First-principles data

Crystal; Symmetry; System; experiment; Functional; Remark; Result
Sc₄AlInN₆; No. 12; -0.5% uniaxial strain along [010]; -; PET-OMAD-S (machine-learned potential); -; "E(ε) − E(0) 0.329 meV atom⁻¹; uniaxial normal stress (compression negative) -1.869 GPa"
W₂MoSi₆; No. 21; at 10 GPa; -; PET-OMat-S+D3(BJ) (machine-learned potential); -; lowest optical-branch frequency at the BZ center (negative for an imaginary mode) 155.7 cm⁻¹
Ag; -; -; shear modulus = 30 GPa (fcc), Young's modulus = 75.8 GPa (fcc, average), C11 = 124 GPa (single crystal, 300 K), C12 = 93 GPa (cubic, single crystal, 298 K, adiabatic); r2SCAN meta-GGA; -; "DOS near E_F (about ±0.2 eV) 0.258 states/eV per atom; Fermi-surface average of v_F 14.71 10⁵ m/s; Hill shear modulus 29.94 GPa; modulus of elasticity (Hill average) 82.02 GPa; elastic stiffness c11 126.0 GPa; elastic stiffness c12 94.24 GPa"
RuNi₃Si₈; No. 123; -; -; DFT (PBE); -; DOS near E_F (about ±0.4 eV) 0.252 states/eV per atom
Ge₃Si; No. 156; +3.6% uniaxial strain along [11-20]; -; r2SCAN meta-GGA; -; "E(ε) − E(0) 12.71 meV atom⁻¹; uniaxial normal stress (compression negative) 4.809 GPa"
SiC; Pmma; at 4 GPa; -; GFN1-xTB (tight binding); -; "DOS near E_F (about ±0.2 eV) 0.169 states/eV per atom; Fermi-surface average of v_F 7.078 10⁵ m/s"
ScBi2AlO6; Imm2; -; -; DFT (PBE); -; formation energy per atom -2.11 eV atom⁻¹
InBNP; No. 8; -; -; DFT (PBEsol); -; mean distance between the In site and its first-shell neighbors 2.246 Å
Hf₂TiSiO₈; No. 35; +2% biaxial strain in the (100) plane, other dimensions held; -; DFT (PBE); -; mean in-plane stress σ_∥ (positive = tensile) 10.49 GPa
AlBN₂; No. 187; at 1.5 GPa; -; MS2; -; CBM effective mass 0.67 mₑ
Ga2NP; P-4m2; -; -; PBEsol+D3; -; mean atomic volume 15.6 Å^3/atom
fluorite-type PtAl2; Fm-3m; -; volume = 17.20 Å³/atom (diffraction); PW91; -; mean atomic volume 17.6 Å^3/atom
HfWO5; Pm; -2% biaxial strain in the (010) plane; -; DFT (PBEsol); -; out-of-plane strain normal to (010) 0.243 %
CsTlF₃; No. 225; -; -; HSE06 hybrid DFT; -; calculated lowest direct bandgap 3.784 eV
Sn₃CGe₂; No. 156; -; -; PET-OMat-S (machine-learned potential); without LO-TO splitting; maximum zone-center phonon frequency (no LO-TO splitting) 494 cm⁻¹
Li₂IrS₃; No. 12; -; -; DFT (PBE); "doubtful: it relaxed to a cell whose proportions differ from the given one's by over 8%; without LO-TO splitting"; maximum zone-center phonon frequency (no LO-TO splitting) 472 cm⁻¹
Mo₂SeTe₃; -; atomically thin sheet, +1% uniaxial strain in its plane, at right angles to a shortest lattice vector; -; RPBE; doubtful; EA 3.51 eV
BaTiO₃; No. 38; +2% biaxial strain in the (100) plane; unstrained BaTiO3 (Amm2): volume = 12.85 Å³/atom (diffraction); rigid-ion Morse (force field); doubtful; mean atomic volume 13.1 Å^3/atom
Mg₂NdNi₉; No. 166; -; -; DFT (PBE); -; formation energy per atom -0.25 eV atom⁻¹
Bi₂RuFeO₆; No. 146; -1.6% biaxial strain in the (0001) plane; -; DFT (PBE); -; magnetic moment 0.39 μB per atom
Cs2NaBiI6; Fm-3m; -1.5% biaxial strain in the (111) plane; -; revPBE+D3(BJ); -; calculated lowest direct bandgap 2.263 eV
Sn3Sb2; Pn-3m; +1% biaxial strain in the (001) plane; -; DFT (PBEsol); -; mean atomic volume 35.2 Å^3/atom
WTaTe4; -; sheet, +1.5% biaxial strain in its plane; -; DFT-LDA; -; work function Φ 5.03 eV
HfSi₆C₇; No. 160; -; -; GFN1-xTB (tight binding); doubtful; hole eff. mass (directional harmonic avg.) 1.878 mₑ